According to GGA-PBEsol, Ga3PAs2 (I-4m2) has a GH of 46.36 GPa, an E_Hill of 115.1 GPa, an elastic tensor component C11 of 144.1 GPa, an elastic tensor component C12 of 25.58 GPa and an elastic tensor component C13 of 52.44 GPa.

At the SevenNet-l3i5 (machine-learned potential) level, Rb2Sn2PBi (P3m1) shows a GH of 6.99 GPa, an E_Hill of 18.36 GPa, an elastic tensor component C11 of 24.08 GPa, an elastic tensor component C12 of 11.89 GPa, an elastic tensor component C13 of 11.20 GPa and an elastic tensor component C33 of 31.11 GPa.

According to PET-MAD-S 1.6 (machine-learned potential), Cs2Li4Ac2BiSb3 (Cm) has a GH of 16.79 GPa, an E_Hill of 39.71 GPa, a VRH Poisson's ratio of 0.183, a longitudinal wave speed cL in a polycrystal of 2.853 km/s, a polycrystalline shear wave velocity of 1.778 km/s and a Debye temperature from elastic constants of 179.3 K.

At the MACE-MPA-0 (machine-learned potential) level, MnCo2Fe8 (C2/m) shows a GH of 92.77 GPa, an E_Hill of 240.4 GPa, a VRH Poisson's ratio of 0.296, a longitudinal wave speed cL in a polycrystal of 6.333 km/s, a polycrystalline shear wave velocity of 3.410 km/s and a Debye temperature from elastic constants of 498.9 K.

At the PBEsol+D3(BJ) level, CdZn4S2Se3 (I-4m2) shows a GH of 26.17 GPa, an E_Hill of 70.19 GPa, an elastic tensor component C11 of 112.6 GPa, an elastic tensor component C12 of 41.05 GPa and an elastic tensor component C13 of 63.95 GPa.

At the SevenNet-l3i5 (machine-learned potential) level, CoAg5 (Cmmm) (remark: not the ground state) shows a GH of 35.25 GPa, an E_Hill of 96.31 GPa, a VRH Poisson's ratio of 0.366, a longitudinal wave speed cL in a polycrystal of 4.138 km/s, a polycrystalline shear wave velocity of 1.901 km/s and a Debye temperature from elastic constants of 248.1 K.

According to MACE-MPA-0 (machine-learned potential), CdGa2SiO6 (R3) has a GH of 77.75 GPa, an E_Hill of 204.6 GPa, an elastic tensor component C11 of 340.1 GPa, an elastic tensor component C12 of 157.6 GPa, an elastic tensor component C13 of 88.57 GPa and an elastic tensor component C33 of 323.3 GPa.

At the CHGNet 0.3.0 (machine-learned potential) level, InSbO4 (Cmmm) (on the lattice of BiSbO4) shows a GH of 39.71 GPa, an E_Hill of 101.3 GPa, a VRH Poisson's ratio of 0.276, a longitudinal wave speed cL in a polycrystal of 4.760 km/s, a polycrystalline shear wave velocity of 2.649 km/s and a Debye temperature from elastic constants of 358.5 K.

According to PET-OMat-S (machine-learned potential), Hf3CoBi (P21/m) has a GH of 36.81 GPa, an E_Hill of 94.79 GPa, a VRH Poisson's ratio of 0.288, a longitudinal wave speed cL in a polycrystal of 3.157 km/s, a polycrystalline shear wave velocity of 1.724 km/s and a Debye temperature from elastic constants of 205.7 K.

According to GGA-PBEsol, RbSbF4 (C2) has a GH of 7.04 GPa, an E_Hill of 18.64 GPa, a longitudinal wave speed cL in a polycrystal of 2.585 km/s, a polycrystalline shear wave velocity of 1.319 km/s and a Debye temperature from elastic constants of 163.8 K.

According to MACE-MPA-0 (machine-learned potential), YPtSiGe (Cm) has a GH of 32.05 GPa, an E_Hill of 87.61 GPa, an ω_max(Γ) of the simulation cell of 399.7 1/cm, an energy relative to the C2/m ordering of 7.071 meV per atom, a VRH Poisson's ratio of 0.367 and a longitudinal wave speed cL in a polycrystal of 4.285 km/s.

According to MACE-MPA-0 (machine-learned potential), Mg2Zn2S3Se (Cmm2) has a GH of 23.72 GPa, an E_Hill of 62.81 GPa, a VRH Poisson's ratio of 0.324, a longitudinal wave speed cL in a polycrystal of 5.291 km/s, a polycrystalline shear wave velocity of 2.699 km/s and a Debye temperature from elastic constants of 318.4 K.

According to SevenNet-l3i5 (machine-learned potential), YTaO4 (Cmc21) has a GH of 63.50 GPa, an E_Hill of 158.6 GPa, a VRH Poisson's ratio of 0.249, a longitudinal wave speed cL in a polycrystal of 5.297 km/s, a polycrystalline shear wave velocity of 3.062 km/s and a Debye temperature from elastic constants of 423.5 K. Experimentally, YTaO4 (P2/c) has a Young's modulus of 182 GPa (film, nanoindentation).

At the MACE-MPA-0 (machine-learned potential) level, CaFeRhP2 (I-4m2) shows a GH of 56.76 GPa, an E_Hill of 134.5 GPa, an elastic tensor component C11 of 210.1 GPa, an elastic tensor component C12 of 49.89 GPa, an elastic tensor component C13 of 38.53 GPa and an elastic tensor component C33 of 66.51 GPa.

At the PET-MAD-S 1.6 (machine-learned potential) level, ScPd5Sb (P4/mmm) shows a GH of 47.53 GPa, an E_Hill of 126.8 GPa, an elastic tensor component C11 of 168.0 GPa, an elastic tensor component C12 of 104.0 GPa, an elastic tensor component C13 of 107.8 GPa and an elastic tensor component C33 of 169.6 GPa.

At the MACE-MPA-0 (machine-learned potential) level, ZrCo2P2 (I4/mmm) shows a GH of 79.00 GPa, an E_Hill of 209.4 GPa, an elastic tensor component C11 of 335.1 GPa, an elastic tensor component C12 of 98.18 GPa, an elastic tensor component C13 of 150.2 GPa and an elastic tensor component C33 of 341.2 GPa.

According to MACE-MPA-0 (machine-learned potential), Sc2AlSb (Cmcm) has a GH of 32.59 GPa, an E_Hill of 82.73 GPa, a VRH Poisson's ratio of 0.270, a longitudinal wave speed cL in a polycrystal of 4.977 km/s, a polycrystalline shear wave velocity of 2.796 km/s and a Debye temperature from elastic constants of 322.2 K.

According to PET-OMat-S (machine-learned potential), Sr2PtPd3Ga4 (P-4m2) has a GH of 15.60 GPa, an E_Hill of 43.81 GPa, an elastic tensor component C11 of 110.3 GPa, an elastic tensor component C12 of 42.71 GPa, an elastic tensor component C13 of 72.35 GPa and an elastic tensor component C33 of 92.99 GPa.

According to GGA-PBEsol, ordered ZnS0.25Te0.75 (P3m1) has a GH of 24.28 GPa, an E_Hill of 63.54 GPa, an elastic tensor component C11 of 88.48 GPa, an elastic tensor component C12 of 40.91 GPa and an elastic tensor component C13 of 32.59 GPa.

According to GGA-PBEsol, WCu7 (Fm-3m) (on the lattice of WRh7) has a GH of 38.74 GPa, an E_Hill of 101.1 GPa, an elastic tensor component C11 of 116.9 GPa, an elastic tensor component C12 of 70.85 GPa, an elastic tensor component C44 of 54.89 GPa and a VRH Poisson's ratio of 0.305.

At the PET-OMAD-S (machine-learned potential) level, Sn2Cd2SeTe3 (Cmmm) shows a GH of 23.18 GPa, an E_Hill of 59.80 GPa, a VRH Poisson's ratio of 0.290, a longitudinal wave speed cL in a polycrystal of 3.357 km/s, a polycrystalline shear wave velocity of 1.826 km/s and a Debye temperature from elastic constants of 200.7 K.

According to PET-OMat-S (machine-learned potential), PtNi3Ge2 (P3m1) has a GH of 32.03 GPa, an E_Hill of 90.04 GPa, an elastic tensor component C11 of 243.1 GPa, an elastic tensor component C12 of 187.3 GPa, an elastic tensor component C13 of 121.5 GPa and an elastic tensor component C33 of 163.2 GPa.

According to MACE-MPA-0 (machine-learned potential), Na4TiVF10 (C2/m) has a GH of 18.93 GPa, an E_Hill of 48.29 GPa, a VRH Poisson's ratio of 0.276, a longitudinal wave speed cL in a polycrystal of 4.767 km/s, a polycrystalline shear wave velocity of 2.654 km/s and a Debye temperature from elastic constants of 359.1 K.

At the PET-MAD-S 1.6 (machine-learned potential) level, Ba3NaMg4 (P4/mmm) shows a GH of 8.18 GPa, an E_Hill of 20.93 GPa, an elastic tensor component C11 of 20.25 GPa, an elastic tensor component C12 of 13.09 GPa, an elastic tensor component C13 of 12.63 GPa and an elastic tensor component C33 of 25.60 GPa.